Simulation summary

Q: What does DFT-r2SCAN give for alpha-manganese(II) telluride?
A: The density is 6.19 g/cm³, the energy above competing phases is 48 meV/atom and the cohesive energy is 3.31 eV/atom.
In the lab, it shows a density of 6.14 g/cm³ (α, NiAs type, from older lattice constants, X-ray lattice constants) and a cohesive energy of 585 kJ/mol (heats of formation).

Q: What does r2SCAN+U give for NiSiO4 (C2/m)?
A: The volume is 12.3 Å³/atom.

Task: estimate the r2SCAN+rVV10 result for MoNb2Te4 (P-1) (remark: the magnetic order is undecided).
Answer: largest atomic moment 1.09 μB, magnetisation 0.03 T, size of the spin polarisation at Fermi level 15 % and lead of parallel spins over the best other order -74 meV per magnetic atom

Q: What does r2SCAN+rVV10 give for Ir2S3 (iridium sesquisulfide) (Pbcn) (non-spin-polarized)?
A: The density is 10.19 g/cm³ and the cohesive energy is 5.40 eV/atom.
In experiments on Ir2S3 (Pbcn), the cohesive energy is 5.06 eV per atom. In experiments on Ir2S3 (orthorhombic, Pbcn), the density is 10.2 g/cm³ (298 K).

Q: What does DFT-r2SCAN give for Au2Ca2O3 (Cmcm)?
A: The calculated least direct gap is 1.45 eV.

Q: What does DFT-PBEsol give for CoLi2N (Immm)?
A: The shear modulus is 50 GPa and the Young's modulus is 122 GPa.

Q: What does optB86b-vdW give for AgSbF8 (P-1)?
A: The density is 4.46 g/cm³ and the energy above competing phases is 18 meV/atom.

Task: estimate the DFT-r2SCAN result for Ag2GeS3 (Cmc2_1).
Answer: volume 22.4 Å³/atom
As measured, it has a volume of 22.06 Å³/atom (diffraction).